Calculated properties

We ran HSE on SrSi4O9 (P-6c2) and found that its calculated band gap is 6.28 eV. When ScRhO3 (Ibca) is calculated with G0W0 with spin-orbit coupling, the calculated band gap is 1.86 eV. We ran HSE on SrSnTe2 (Pm) and found that its calculated band gap is 0.99 eV. When Rb8Mo3O12(AsO4) (P-1) is calculated with r2SCAN+U, the calculated band gap is 0.92 eV. When mercuric sulfide (HgS) (Pnma) is calculated with HSE, the calculated band gap is 2.39 eV. Experiment gives HgS (P3121) a band gap of 2.1 eV (red form). We ran HSE on scheelite-type dysprosium vanadate (remark: 4f levels left out) and found that its calculated band gap is 4.36 eV. In experiments on DyVO4 (I41/amd), the optical gap is 3.72 eV (roughly, at an unstated temperature, by diffuse reflectance, on a polycrystal). We ran HSE06 with spin-orbit coupling on ordered Ga0.875Al0.125Sb (F-43m) and found that its calculated band gap is 0.69 eV. When Na2Ca(O2)2 (P21/c) is calculated with HSE, the calculated band gap is 4.35 eV. We ran PBE0 on NbGaGe (Cmcm) and found that its calculated band gap is 0.00 eV. When lithium bismuthate (LiBiO3) (R-3) is calculated with HSE, the calculated band gap is 2.66 eV. Experimentally, LiBiO3 (Pccn) has an optical gap of 1.8 eV (diffuse reflectance). We ran HSE on magnesium selenide (MgSe) (P63/mmc) and found that its calculated band gap is 2.93 eV. When MgSe (zinc blende, F-43m) is measured, the band gap is 4.05 eV (300 K). We ran HSE on GdInBr6 (C2) and found that its calculated band gap is 3.70 eV. When CaPdZnSi2 (I-4m2) is calculated with r²SCAN, the calculated band gap is 0.00 eV. We ran HSE on K2ZrTe3 (C2/m) and found that its calculated band gap is 1.72 eV. We ran HSE on Cs8Mg32Sb3As21 (P4/mmm) and found that its calculated band gap is 1.56 eV. We ran HSE on RbLi5Mg3V4Si16O48 (P-1) and found that its calculated band gap is 4.06 eV. When CsGaAl2Sb2Se2 (I-4m2) is calculated with r2SCAN+rVV10, the calculated band gap is 0.82 eV. We ran GGA-PBEsol on Ir3Si (I4/mcm) and found that its calculated band gap is 0.00 eV. We ran r²SCAN on OsRh2Ir2Pt (P4mm) and found that its calculated band gap is 0.00 eV. We ran r2SCAN+U on orthorhombic lanthanum chromium oxide and found that its calculated band gap is 2.92 eV. In the lab, it shows a band gap of 3.21 eV (powder). When BiTa7V7ReO40 (P1) is calculated with r2SCANh, the calculated band gap is 3.43 eV. When RbNaGe2O5 (P21/c) is calculated with HSE, the calculated band gap is 4.92 eV. When MgTiVO4 (P4122) is calculated with r²SCAN, the calculated band gap is 0.76 eV. When Ba3Pt4Zn4 (I-43m) is calculated with r²SCAN, the calculated band gap is 0.00 eV.